According to PBEsol, lanthanum aluminum germanide [I41md, no. 109] (under 1.5 GPa pressure) has a lattice constant a of 4.279 Å, a lattice parameter c of 14.68 Å, a volumetric mass density of 5.895 g/cm³, an avg. NN distance rNN of 2.712 Å, a minimum distance from Al to its nearest neighbors of 2.445 Å and a d_max from Al to its first coordination shell of 2.465 Å. Measurements on LaAlGe (tetragonal, ordered alpha-ThSi2 derivative, I41md) at ambient pressure find a = 4.339, c = 14.821 Å (single crystal, 300 K, powder XRD).